Calculated properties

With r²SCAN, we obtain for ScTiCu₄GaAl (No. 123) a lattice constant a of 4.259 Å and a c-axis lattice parameter of 6.125 Å.
Calculations on F substituting for N (next to 4 Hf and 2 W) in HfW3N2 (P4mm) (1 in 8) with r²SCAN yield a lattice constant a of 3.098 Å, a c-axis lattice parameter of 7.979 Å, an average distance from the dopant site to its 6 nearest neighbors of 2.371 Å and a relative change in volume per atom of 1.536 %.
With r²SCAN, we obtain for Ca₂FeN₂ (calcium iron nitride) (No. 12) (remark: not the ground state; doubtful: the run may have ended in a false, metastable or unconverged electronic or spin state) a lattice constant a of 10.80 Å, a lattice parameter b of 4.938 Å and a c-axis lattice parameter of 6.666 Å.
Calculations on Hf5BN4 (I4/m) with r²SCAN yield a lattice constant a of 7.261 Å and a c-axis lattice parameter of 4.567 Å.
Calculations on silver on the platinum site (Ag(Pt)) (next to 12 Pt) in Mg-Pt compound MgPt₇ (No. 225) (1/28 substitution) with r²SCAN yield a lattice constant a of 7.878 Å, an average distance from the dopant site to its 12 nearest neighbors of 2.800 Å and a relative change in volume per atom of 0.385 %.
With GGA-PBEsol, we obtain for iron on the nickel site (Fe(Ni)) in Co₂NiB (cobalt nickel boride) (No. 5) (1/8 substitution) a lattice constant a of 11.81 Å, a lattice parameter b of 4.107 Å, a c-axis lattice parameter of 8.379 Å, an average distance from the dopant site to its 13 nearest neighbors of 2.395 Å and a relative change in volume per atom of 0.223 %.
With r²SCAN, we obtain for TaAs (I41md) a lattice constant a of 3.441 Å and a c-axis lattice parameter of 11.73 Å. Experimentally, it has a = 3.438, c = 11.648 Å (tetragonal I4_1md, 300 K, synchrotron powder XRD).
With r²SCAN, we obtain for the Pt-Sn compound Pt₂Sn (No. 139) a lattice constant a of 3.957 Å and a c-axis lattice parameter of 7.386 Å.